* HfNi₂Ru₄Zn [Amm2]: PBEsol mean atomic volume 13.5 Å3/atom
* In₅NAs₂Sb₂ [Cm]: PBEsol mean atomic volume 27.9 Å3/atom
* MgPd5Ga2 [Fmmm]: PET-OMat-S (machine-learned potential) mean atomic volume 15.3 Å3/atom
* Zr₃Se [I-4]: r2SCAN+D3(BJ) mean atomic volume 20.4 Å3/atom
* KLaYMnO₅ [Imm2]: r2SCAN+rVV10 mean atomic volume 14.3 Å3/atom
* zirconium chloride [P2/c]: rev-vdW-DF2 mean atomic volume 27.1 Å3/atom; vs observed: volume = 27.82 Å³/atom (diffraction)
* 3R-copper aluminum dioxide: rigid-ion Morse (force field) mean atomic volume 9.8 Å3/atom; vs observed: volume = 10.04 Å³/atom (diffraction)
* ordered Sn₀.₁₂₅Ge₀.₂₅Si₀.₆₂₅ [P-42m]: PET-OMAD-S (machine-learned potential) mean atomic volume 22.2 Å3/atom
* Ba₂Cu₃AgO₄ [C2/m]: MACE-MPA-0 (machine-learned potential) mean atomic volume 17.6 Å3/atom
* SrMg₂SbBi [Cm]: PBEsol mean atomic volume 30.5 Å3/atom
* cobalt distannide [I4/mcm]: PET-OMat-S (machine-learned potential) mean atomic volume 18.6 Å3/atom; vs observed: volume = 18.42 Å³/atom (diffraction)
* SnGePbSi₅ [Cm]: PBEsol mean atomic volume 24.0 Å3/atom
* Pt₁₀CuAg [Cm]: PET-MAD-S 1.6 (machine-learned potential) (remark: doubtful) mean atomic volume 15.4 Å3/atom
* YScTe₃ [P2₁/m]: PET-OMAD-S (machine-learned potential) mean atomic volume 31.3 Å3/atom
* Ba₂S₅O [C2]: HSE06 mean atomic volume 28.5 Å3/atom
* Zr2NbVO8F2 [Cm]: r2SCAN mean atomic volume 14.2 Å3/atom